Calculated properties

Q: What does r2SCAN give for MoRuGe (molybdenum ruthenium germanide) (F-43m, no. 216)?
A: The E_f is -0.15 eV atom⁻¹.

Q: What does strained cells' stresses (r2SCAN) give for α-germanium monotelluride (temperature: 600, bands: hse06, carriers: electrons, doping: 19)?
A: The longitudinal (P-wave) modulus fed into AMSET is 63 GPa.

When CuBS2 (I-42d) is measured, the optical gap is 3.61 eV (at an unstated temperature, by diffuse reflectance, on a powder).
Task: estimate the HSE06 result for CuBS2 (Pca21).
Answer: theoretical E_g^dir 3.10 eV

Task: estimate the r2SCAN result for MgNb4Se8 (magnesium niobium selenide) (F-43m, no. 216).
Answer: V/N 22.7 A^3/atom

Q: What does r2SCAN give for the (111) cubic Laves phase HfMo2 surface?
A: The surface energy σ is 3.02 J/m².

Task: estimate the r2SCAN result for the (201) CuGe2P3 surface (Imm2, no. 44).
Answer: surface energy σ 0.93 J/m²

Q: What does r2SCAN with the gap of HSE06, with independent particles give for ordered Mg0.5Zn0.5Te (I-42d, no. 122)?
A: The largest principal refractive index at 633 nm is 2.66.

Task: estimate the r2SCAN result for the Au-Cd compound Au2Cd3 (Cmcm, no. 63).
Answer: E_f -0.18 eV atom⁻¹

Q: What does r2SCAN give for Ti3NbB3O13 (R3)?
A: The bulk modulus is 156 GPa.

Task: estimate the r2SCAN+rVV10 result for BaMgZnP2 (barium magnesium zinc phosphide) (P3m1, no. 156).
Answer: bulk modulus 60 GPa

Q: What does r2SCAN give for CaAl2O4 (P21/m)?
A: The theoretical E_g^dir is 5.90 eV.

Q: What does r2SCAN give for dizirconium silicide (Zr2Si) (I4/mcm, no. 140) (spin-orbit: if heavy)?
A: The ρ_el-ph (T = 300 K, lowest-resistivity direction) is 12.04 uOhm cm, the ρ_max/ρ_min over crystal directions is 2.61, the phonon contribution to the resistivity at 77 K from Ziman's formula with the r2SCAN functional and any spin-orbit coupling (SOC) correction is 2.44 uOhm cm, the (1/ρ)(dρ/dT) of the phonon-limited resistivity at 300 K in r2SCAN with any SOC correction is 0.380 % per K, the electron transport relaxation time τ_tr at 300 K (Drude model, r2SCAN, incl. any SOC correction) is 19.1 fs and the r2SCAN plasma energy including any spin-orbit correction is 3.54 eV.

Q: What does r2SCAN+rVV10, from the Fermi surface give for Ba3P (barium phosphide) (R-3m, no. 166)?
A: The ⟨ω_p⟩ is 0.49 eV.

Task: estimate the r2SCAN+rVV10 result for PbSn2Po2Te (I4/mmm).
Answer: E_f -0.25 eV atom⁻¹

Q: What does r2SCAN give for vanadium antimonate (VSbO4) (I41/a, no. 88)?
A: The total magnetic moment per atom is 0.00 μ_B/atom.

Q: What does r2SCAN give for the (11-26) surface of Nb-W compound NbW3 (R-3m, no. 166)?
A: The surface energy σ is 3.72 J/m².

Q: What does r2SCAN give for CNTa4 (C2/m, no. 12)?
A: The V/N is 13.6 A^3/atom.

Q: What does r2SCAN give for Al2BeO6Si (Pnma, no. 62)?
A: The lattice contribution to the thermal conductivity along a at 300 K (Boltzmann transport, r2SCAN functional) is 20.92 W/mK, the lattice contribution to the thermal conductivity along b at 300 K (Boltzmann transport, r2SCAN meta-GGA) is 16.08 W/mK, the lattice contribution to the c-axis thermal conductivity at 300 K from Boltzmann transport theory at the r2SCAN level is 15.65 W/mK, the Λ_50 at 300 K (phonon BTE, r2SCAN) is 37.7 nm, the directionally averaged lattice thermal conductivity κ_l at 300 K for a monoisotopic composition (Peierls–Boltzmann equation, r2SCAN) is 17.71 W/mK and the r2SCAN BTE 4ph share of heat-carrying phonon scattering at T = 300 K is 3.2 %.

Task: estimate the r2SCAN result for the (001) surface of Pb2BiCu3O7 (lead bismuth copper oxide) (Pmmm, no. 47) (remark: perhaps lowered by a distortion).
Answer: surface energy σ 0.44 J/m²

Q: What does r2SCAN+rVV10 give for the (213) surface of TlSn2Br5 (thallium tin bromide) (I4/mcm, no. 140)?
A: The surface energy σ is 0.25 J/m².

Task: estimate the PBEsol result for ordered Au2Ga0.4Al6.6N7 (P3m1, no. 156).
Answer: theoretical band-gap energy 0.00 eV

Task: estimate the r2SCAN result for Ca3Fe2O7 (calcium iron oxide) (Cmc21, no. 36).
Answer: crystallographic density D_x 4.22 g/cc, E_hull (compound itself excluded from the hull) 2 meV per atom, cohesive energy (E_coh) 5.39 eV atom⁻¹ and density of states at the Fermi level 0.15 per eV per atom

Task: estimate the isotropic Eliashberg theory in r2SCAN result for Ti2Nb3MoC6 (titanium niobium molybdenum carbide) (C2/m, no. 12).
Answer: isotropic Eliashberg T_c (r2SCAN) 14.9 K